Simulation summary

MnPdSb₄ (P2/m), ↑↑↓↓ by DFT-PBEsol -> near-Fermi-level density of states (DOS, window half-width ≈ 0.4 eV) 0.480 states/eV per atom, largest on-site spin moment 1.579 μB
C₁₀H₄Cl₅NO₂S (P-1), ε_[001] = -1%, uniaxial by BEEF-vdW -> theoretical band gap 2.2 eV
MgZrPdIn (F-43m) by DFT-PBEsol -> frequency of the lowest Γ-point optical mode (negative values denote imaginary frequencies) 76.37 1/cm
TaTiAl₁₀ (R-3) by MACE-MPA-0 (machine-learned potential) -> volume 16 Å³ per atom
Nb₂CoCu (I4/mmm), ε_[110] = +1.5%, uniaxial by r2SCAN+rVV10 -> near-Fermi-level density of states (DOS, window half-width ≈ 0.2 eV) 0.875 states/eV per atom, strain energy 2.488 meV atom⁻¹, longitudinal stress in uniaxial tension (+) or compression (−) 3.648 GPa
Au₅Li (P-62m) by DFT-PBEsol -> incompressibility 139 GPa
AlAsSiS (P3m1), (0001) in-plane biaxial strain of +0.5% by rev-vdW-DF2 -> CBM effective mass 0.50 m_0
Cs₂KMoF₆ (Fm-3m) by r2SCAN+rVV10 (remark: doubtful) -> CBM effective mass 4.10 m_0
CIN (R3m) by DFT (LDA) -> orientationally averaged effective hole mass (harmonic average) 1.705 m_0
TaNb₂WC₄ (R3m), using the ZrNb₂WC₄ cell parameters by HSE12s -> theoretical band gap 0.0 eV
PdNi₂ (P-3m1) by BEEF-vdW -> magnetic moment 0.6 μB per atom
ordered GaP₀.₂₅As₀.₇₅ (Amm2) by WC -> isotropic aggregate VS 2.969 km/s, Debye temperature (elastic) 348.5 K
ZrHf₂PtS₈ (P3m1) by rev-vdW-DF2 -> formation energy per atom -1.4 eV per atom
Y₄Hf₃Ge₃O₁₈ (Cm) by DFT-PBEsol (remark: doubtful) -> CBM effective mass 0.67 m_0
LaLu5IrTe2 (Amm2) by PET-MAD-S 1.6 (machine-learned potential) -> volume 26 Å³ per atom
PdGeS₂Se (C2/m), (010) in-plane biaxial strain of +0.75% by rev-vdW-DF2 -> orientationally averaged effective hole mass (harmonic average) 1.251 m_0, strain energy 0.201 meV atom⁻¹, average in-plane stress (σxx + σyy)/2 (tensile > 0) 0.289 GPa
La₂LuAlO₆ (I4/m) by MACE-MPA-0+D3(BJ) (machine-learned potential) -> volume 13 Å³ per atom
TeAsI (P2₁/m), (100) in-plane biaxial strain of -1.2% by GW (G₀W₀@r2SCAN) -> theoretical band gap 1.4 eV
Sc₃Ag₃VSe₈ (R-3m) by DFT-PBEsol -> near-Fermi-level density of states (DOS, window half-width ≈ 0.4 eV) 0.379 states/eV per atom, spin polarization P close to the Fermi level 63.46 %, largest on-site spin moment 1.358 μB
Mg₂PtGaO₆ (R3) by optB86b-vdW -> near-Fermi-level density of states (DOS, window half-width ≈ 0.2 eV) 0.514 states/eV per atom
AuGaS₂ (P4₂/m) by DFT-PBEsol -> formation energy per atom -0.4 eV per atom
NaBe₄As₃ (P4/mmm) by r2SCAN+SOC -> CBM effective mass 0.41 m_0
C₄H₉PO₄S (Pc), ε_[001] = +1%, uniaxial by r2SCAN+D3(BJ) (remark: doubtful) -> CBM effective mass 3.27 m_0
C₆H₁₂O₆Re₂S₂ (P-1), at 2 GPa by r2SCAN+rVV10 -> cell parameter a 5.797 angstrom, lattice parameter b 7.068 angstrom, unit-cell edge length c 7.477 angstrom, density ρ 3.707 g/cm³, average nearest-neighbor distance ⟨dNN⟩ 1.296 angstrom, smallest first-neighbour distance of carbon 1.085 angstrom [measured: C6H12O6Re2S2 (P-1): a = 6.044, b = 7.345, c = 7.84 Å (single crystal, 173 K, single-crystal X-ray diffraction, on the paper's own axes)]